Computed values

Calculations on Ti<sub>4</sub>WGe<sub>5</sub>Sb<sub>5</sub> in P4/nmm with r2SCAN meta-GGA yield an energy of formation of -0.31 eV per atom.

Calculations on LaYbNiN in Cmcm with r2SCAN meta-GGA yield an energy of formation of -0.90 eV per atom.

With r2SCAN+U, we obtain for Tl2V2O7 in P21/c an energy of formation of -1.85 eV per atom.

With r2SCAN meta-GGA, we obtain for α-Sr<sub>2</sub>VO<sub>4</sub> in I4/mmm an energy of formation of -3.04 eV per atom.

Calculations on YHf<sub>2</sub>N<sub>3</sub> in P6<sub>3</sub>mc with DFT (PBEsol) yield an energy of formation of -1.89 eV per atom.

With r2SCAN+rVV10, we obtain for RuBi<sub>2</sub> in Pnnm an energy of formation of 0.06 eV per atom.

Calculations on In<sub>2</sub>BiP in I-42d with r2SCAN+rVV10 yield an energy of formation of -0.16 eV per atom.

With OFR2, we obtain for HfTi<sub>2</sub>Ir<sub>5</sub> in Cmmm an energy of formation of -0.82 eV per atom.

With r2SCAN meta-GGA, we obtain for Sc<sub>2</sub>NiGe<sub>6</sub> in Cmmm an energy of formation of -0.44 eV per atom.

Calculations on CsThCuPo<sub>3</sub> in P2<sub>1</sub>/m with r2SCAN+rVV10 yield an energy of formation of -0.87 eV per atom.

Measurements on BeAl2O4 (Pnma) find a formation enthalpy of -2301 kJ/mol (298 K, Kubaschewski's thermochemical tables). Calculations on BeAl2O4 in Pnma with r2SCAN+rVV10 yield an energy of formation of -3.29 eV per atom.

With r2SCAN meta-GGA, we obtain for Sr<sub>7</sub>HgTe<sub>7</sub> in P4/nmm an energy of formation of -1.88 eV per atom.

With DFT (PBEsol), we obtain for La<sub>2</sub>AlIrO<sub>6</sub> in P2<sub>1</sub>/c an energy of formation of -2.71 eV per atom.

With r2SCAN meta-GGA, we obtain for AgHg2InS4 in I-42m an energy of formation of -0.39 eV per atom.

Calculations on AcW2Si2C in P4/mmm with r2SCAN meta-GGA yield an energy of formation of -0.34 eV per atom.

Calculations on Zr<sub>6</sub>TlAl<sub>6</sub>C<sub>9</sub>Sb<sub>2</sub> in P-3m1 with r2SCAN+rVV10 yield an energy of formation of -0.62 eV per atom.

Calculations on La<sub>3</sub>Se<sub>2</sub>F<sub>2</sub> in R-3m with r2SCAN meta-GGA yield an energy of formation of -2.92 eV per atom.

As measured, Pt3Si (phase not stated) has a formation enthalpy of -211 kJ/mol (298 K). With r2SCAN meta-GGA, we obtain for Pt<sub>3</sub>Si in I-4 an energy of formation of -0.47 eV per atom.

Calculations on LaSc<sub>4</sub>O<sub>6</sub> in Cmcm with r2SCAN meta-GGA yield an energy of formation of -3.41 eV per atom.

Calculations on Ag<sub>15</sub>Al<sub>7</sub>Cm[BO<sub>3</sub>(OH)](BO<sub>4</sub>)<sub>7</sub> in P1 with r2SCAN meta-GGA yield an energy of formation of -1.88 eV per atom.

Calculations on Gd6O(CO3)6(OH)4 in P3 with r2SCAN meta-GGA yield an energy of formation of -2.36 eV per atom.

With HSE06 hybrid DFT, we obtain for Zn<sub>4</sub>PdO<sub>6</sub> in C2/m an energy of formation of -1.10 eV per atom.

Calculations on GeAs (germanium monoarsenide) in I4<sub>1</sub>/a with r2SCAN meta-GGA yield an energy of formation of 0.09 eV per atom.

Calculations on LiNi<sub>16</sub>Si<sub>24</sub>Te<sub>8</sub> in R-3m with r2SCAN meta-GGA yield an energy of formation of -0.31 eV per atom.